At the HSE06@PBE level, NbTaNa2O6 in R3, No. 146 (+1.5% isotropic strain within the (0001) plane) shows a calculated band gap of 4.52 eV.
According to r²SCAN, sulvanite Cu3NbS4 in P-43m has a hole mass (harmonic mean over directions) of 0.778 m_e.
At the PBEsol level, SrSiP in R3, No. 146 (in the SrSiAs lattice) (remark: doubtful: the average over energy may be far from the value at the Fermi level itself, and can even change the other way) shows a density of states within about 0.4 eV of the Fermi level of 0.395 states/eV per atom.
At the PBEsol level, Al2KRbF8 in Cmmm, No. 65 shows a mean electron effective mass of 0.51 m_e.
At the PBEsol level, T1-phase sodium metaniobate (-4.5% isotropic strain within the (001) plane) shows a volume of 11.0 Å³/atom. When unstrained NaNbO3 (Pbcm) is measured, the volume is 11.89 Å³/atom (diffraction).
At the PET-OMat-S (machine-learned potential) level, LiNa5S6 in Amm2, No. 38 (-2.25% isotropic strain within the (001) plane) shows a volume of 21.3 Å³/atom.
At the HSE06@PBE level, SnSi2O6 in C2 (-2% uniaxial strain along [001]) shows a calculated smallest direct gap of 5.452 eV.
According to r²SCAN, SrLaCuO4 in I4mm (-1.5% biaxial strain in the (001) plane) has a lattice constant a of 3.786 Å, a lattice constant c of 12.66 Å, a density of 6.481 g/cm³, a mean distance to the nearest neighbour of 2.114 Å, a shortest distance from La to its first shell of neighbours of 2.367 Å and a longest distance from La to its first shell of neighbours of 2.694 Å.
At the r2SCAN+D3(BJ) level, La3Ti3Al2C2 in P4mm shows a density of states within about 0.2 eV of the Fermi level of 0.693 states/eV per atom.
At the r²SCAN level, SnAlCu3Ag3 in Pm, No. 6 (+3.6% isotropic strain within the (001) plane) shows a longest distance from Ag to its first shell of neighbours of 3.005 Å.
According to LDA, indium(II) telluride in P-6m2, No. 187 (remark: doubtful: the gap is so narrow that the bands may be crossed or inverted) has a calculated band gap of 0.03 eV. Experiment gives InTe (tetragonal TlSe-type, I4/mcm) a band gap of 0.4 eV (77 K, scanning tunnelling spectroscopy).
According to r²SCAN, ZrHfCo4Ge4 in Cmmm, No. 65 has a density of states within about 0.2 eV of the Fermi level of 0.547 states/eV per atom.
According to MACE-MPA-0 (machine-learned potential), ThAl2 in P6/mmm has an elastic constant C44 of 78.85 GPa, a Poisson's ratio (Hill average) of 0.223, a longitudinal speed of sound in a polycrystal of 4.979 km/s, a transverse speed of sound in a polycrystal of 2.973 km/s and an elastic Debye temperature of 343.1 K.
According to r²SCAN, Ti3SnO4 in Imm2 has a density of states within about 0.2 eV of the Fermi level of 0.466 states/eV per atom.
According to PBE, Ni2Pd2Pt3 in R3m, No. 160 has a calculated band gap of 0.00 eV.
At the PBEsol level, V2ZrN3 in P-3m1, No. 164 shows a density of states within about 0.2 eV of the Fermi level of 0.676 states/eV per atom.